Simulation summary

With DFT (PBEsol), we obtain for the (100) facet of D022-ordered CrNi3 (5.2 Å film) (remark: not the ground state) a calculated E_g of 0.00 eV. Calculations on a neutral tin vacancy (site 2 of 3) in CuSnO2 (#6) (24-atom cell) with DFT (PBE) yield a density of states within about 0.4 eV of the Fermi energy of 0.306 states/eV per atom. Calculations on a nanosheet of MnSb2F12 (#2) (1 layer) with DFT-LDA (remark: doubtful) yield a hole effective mass (harmonic mean over directions) of 3.390 m0. With r2SCAN+D3(BJ), we obtain for a nanosheet of Mo3WS4Se4 (#160) (1 layer) (remark: doubtful) an ionization energy of 5.44 eV. With DFT (PBE), we obtain for the (0001) surface of CrSi2 (P6422) (6.4 Å film) (remark: doubtful) a mean nearest-neighbour (NN) spacing of 2.418 angstrom, a slab thickness d between the centres of the outermost atoms of 4.350 angstrom and a closest atom–atom distance of 2.343 angstrom. With DFT (PBEsol), we obtain for a neutral tin-on-hafnium antisite in SnHf2SiO8 (#71) (36-atom cell, from the pure elements) (remark: doubtful) a formation enthalpy of 5.68 eV. Calculations on the (11-20) surface of SnGe2Se2Te (P3m1) (6.2 Å film) with HSEsol yield an EA of 4.24 eV. Calculations on the (11-20) facet of Mg2ZnSTe2 (#156) (8.7 Å film) with PET-OMAD-S (machine-learned potential) yield a γ_surf of 0.19 J/m^2. With DFT-LDA, we obtain for B substituting for P (next to 2 Mo and 4 Ta) in TaWMo2P4 (Pmm2) (12.5% B) a density of states within about 0.4 eV of the Fermi energy of 0.372 states/eV per atom. Calculations on the (11-20) facet of ordered MnSe0.5Te0.5 (#160) (6.3 Å film) with DFT (PBEsol) (remark: not the ground state) yield a density of states within about 0.2 eV of the Fermi energy of 0.578 states/eV per atom, a spin polarization around the Fermi energy of 52.90 % and a largest single-site spin moment (m_max) of 4.096 μ_B. Calculations on Cs2YAgCl6 (#225) with HSE06 hybrid DFT yield a calculated maximum bandgap in the neighbourhood of the Fermi energy of 5.556 eV and a calculated energy gap between occupied and unoccupied states of 5.556 eV. Calculations on the (10-10) facet of Al5InSb6 (#157) (13.1 Å film) with HSE06 hybrid DFT yield an EA of 3.79 eV. Calculations on zinc-blende AlP with SevenNet-l3i5 (machine-learned potential) yield a volume per atom of 20.8 Å^3/atom. Calculations on SrTa2NbC6 (#8) with DFT (PBE) yield a density of states within about 0.4 eV of the Fermi energy of 0.358 states/eV per atom and an enthalpy of mixing ΔH_mix from the R3m end members SrNb3C6 and SrTa3C6 of -1.192 meV atom⁻¹. Calculations on ordered WSe0.25S1.75 (#160) with PBE+D3(BJ) yield a unit cell dimension a of 6.343 angstrom, a unit-cell edge length c of 18.29 angstrom, a crystallographic density D_x of 8.117 g/cm^3, a mean nearest-neighbour (NN) spacing of 2.418 angstrom and an average interlayer spacing of 6.098 angstrom. With HSE06 hybrid DFT, we obtain for the (010) surface of monoclinic ZrO2 (P21/c) (5.2 Å film) (remark: doubtful: the cell's symmetry or starting geometry may have kept it from a lower structure) a calculated E_g of 3.27 eV. As measured, bulk ZrO2 (P21/c) has a band gap of 5.5 eV. With DFT (PBEsol), we obtain for CoNiGe2Si2 (#160) a unit cell dimension a of 3.880 angstrom and a unit-cell edge length c of 19.02 angstrom. Calculations on the (001) surface of Ta2NbSi6 (C222) (6.6 Å film) with DFT (PBE) yield a density of states within about 0.2 eV of the Fermi energy of 0.816 states/eV per atom. With LDA (VWN), we obtain for Ru (Fm-3m) a density of states within about 0.4 eV of the Fermi energy of 1.060 states/eV per atom. Calculations on a neutral magnesium-on-palladium antisite in CsCl-type MgPd (32-atom cell) with SCAN yield a density of states within about 0.4 eV of the Fermi energy of 0.350 states/eV per atom. Calculations on a nanosheet of In2GaSe3 (#1) (1 layer) with HSE06@PBE yield an EA of 3.88 eV. Calculations on bismuth incorporated on the tellurium sublattice (next to 3 W) in ordered W0.5Mo0.5Te2 (#187) (1 in 16) with rev-vdW-DF2 yield a unit cell dimension a of 3.525 angstrom, a ⟨d_NN⟩ (dopant site, 3-fold coordination) of 2.883 angstrom and a ΔV_atom/V_atom of 0.101 %. With SCAN, we obtain for the (001) facet of rock-salt BaO (#225) (8.2 Å film) an ionization energy of 3.21 eV. Experiment gives BaO (Fm-3m) an ionisation energy of 5 eV (photoemission threshold). With r2SCAN meta-GGA, we obtain for Rb2NiO2 (#139) a calculated E_g of 1.86 eV. With PET-OMat-S (machine-learned potential), we obtain for a neutral silicon vacancy (site 1 of 2) in CaZrCo4Si4 (#12) (30-atom cell, from the pure elements) a formation enthalpy of 3.47 eV. With DFT-LDA, we obtain for the (010) facet of ordered W0.5Mo0.5 (#65) (11.1 Å film) (remark: doubtful: it includes the strain energy of another functional's geometry) a γ_surf of 3.59 J/m^2. With DFT (PBEsol), we obtain for aluminum incorporated on the zinc sublattice (site 1 of 2) in Ag3Zn3Ga2 (#38) (1 in 12) a density of states within about 0.4 eV of the Fermi energy of 0.256 states/eV per atom. With PET-OMat-S (machine-learned potential), we obtain for Mg4Sn2SiGeN8 (#1) a modulus of rigidity (Hill average) of 74.59 GPa, a Hill-averaged Young's modulus of 188.7 GPa, a maximum phonon frequency at Γ (simulation cell) of 786.9 cm-1, an enthalpy of mixing ΔH_mix from the Pc end members Mg2SnGeN4 and Mg2SnSiN4 of -0.383 meV atom⁻¹, a polycrystalline Poisson's ratio ν (Hill average) of 0.265 and a longitudinal sound velocity v_l (polycrystalline) of 7.263 km s⁻¹. Calculations on the (11-20) facet of Cu2SnBi (#187) (6.4 Å film) with DFT (PBEsol) yield an electron work function of 4.43 eV. Calculations on W3MoS4Se4 (P3m1) with PBE+D3(BJ) yield a unit cell dimension a of 3.213 angstrom and a unit-cell edge length c of 24.92 angstrom. Calculations on a nanosheet of WMoS2Se2 (#6) (2 layers) with PBE+D3(BJ) yield an ionization energy of 5.13 eV. With MS2, we obtain for a nanosheet of Ga8Te3SeS4 (remark: doubtful) an ionization energy of 5.50 eV.